* hexagonal La₂NF₂Br [P6̄m2, #187]: PET-MAD-S 1.6 (machine-learned potential) (remark: without LO-TO splitting) highest zone-center phonon frequency 475 cm⁻¹
* orthorhombic ZnBi [Pbca, #61]: PBEsol volume 26.3 Å³ per atom [observed: ZnBi (P63mc): volume = 33.44 Å³/atom (diffraction)]
* ScGa2AlN4 [P3m1]: PET-OMAD-S (machine-learned potential) volume 11.8 Å³ per atom
* orthorhombic Mn₂FeNi₉ [Cmmm, #65], -2% biaxial strain in the (001) plane: PBEsol longest distance from Ni to its first shell of neighbours 2.494 Å, strain normal to the (001) plane 2.194 %
* rhombohedral Li₄CoZnIn₂ [R3m, #160]: WC volume 15.3 Å³ per atom
* monoclinic Hf₂ZrGeO₈ [Pm, #6]: HSE06 computed smallest direct gap 4.759 eV
* orthorhombic strontium titanate [Imma, #74], -2.4% biaxial strain in the (001) plane: rigid-ion Morse (force field) (remark: doubtful) energy relative to the unstrained cell 16.23 meV/atom, mean in-plane stress, positive in tension -9.317 GPa
* AgInBi [Imm2], +2% uniaxial strain along [010]: PBE computed band gap 0.00 eV
* orthorhombic tantalum pentoxide [Pmm2, #25]: PBEsol mean electron effective mass 0.56 electron masses
* Th5Sb3 [P63/mcm]: AM05 density of states within about 0.4 eV of the Fermi level 1.115 states/eV per atom
* GeSnO2 [P4mm]: rev-vdW-DF2 hole mass (harmonic mean over directions) 1.186 m_e
* TiVSi2 [Pmm2], +1.2% biaxial strain in the (010) plane: PBEsol density of states within about 0.4 eV of the Fermi level 0.708 states/eV per atom
* Hg2AsBr [P3m1]: SevenNet-0 (machine-learned potential) (remark: without LO-TO splitting) highest zone-center phonon frequency 128 cm⁻¹
* orthorhombic HfNb₂VO₈ [Cmmm, #65], +1.6% uniaxial strain along [001]: r2SCAN spin polarisation near the Fermi level 89.37 %, largest spin moment on one atom 1.895 μB
* trigonal ordered Ta₀.₅Nb₁.₅VN₃ [P3m1, #156], +1.5% biaxial strain in the (0001) plane, other dimensions held: PBEsol density of states within about 0.4 eV of the Fermi level 0.190 states/eV per atom
* cubic PbTiO3 [Pm-3m]: r2SCAN volume 12.2 Å³ per atom [observed: PbTiO3 (P4mm): volume = 12.68 Å³/atom (298 K, diffraction)]
* rhombohedral InGaO₃ [R3c, #161]: PBE hole mass (harmonic mean over directions) 1.617 m_e
* trigonal ordered AlTe₀.₅Se₀.₂₅S₀.₂₅ [P3m1, #156], on the lattice of Ga4Te2SeS: PBE+D3(BJ) bulk modulus 34 GPa
* monoclinic HfZrTiSiO₈ [P2, #3], +2% biaxial strain in the (100) plane: HSE06 computed smallest direct gap 4.228 eV
* monoclinic In₆N₅P [Cm, #8]: GFN1-xTB (tight binding) bulk modulus 72 GPa
* orthorhombic ordered PtGe₀.₅Si₀.₅ [Pmma, #51], +2% biaxial strain in the (001) plane, other dimensions held: PET-OMAD-S (machine-learned potential) energy relative to the unstrained cell 12.95 meV/atom, mean in-plane stress, positive in tension 6.530 GPa
* hexagonal ordered Ta₀.₅Nb₀.₅P [P6̄, #174]: r2SCAN density of states within about 0.4 eV of the Fermi level 0.356 states/eV per atom
* thiospinel zinc thiochromite, on the lattice of ZnAl2S4: PBEsol mean distance to the nearest neighbour 2.358 Å, mean distance from the Cr site to its 6 nearest neighbours 2.392 Å
* tetragonal Re₃Mn₃In₂C₂ [P4̄m2, #115]: WC (remark: not the ground state) density of states within about 0.2 eV of the Fermi level 0.793 states/eV per atom, spin polarisation near the Fermi level -13.82 %, largest spin moment on one atom 2.188 μB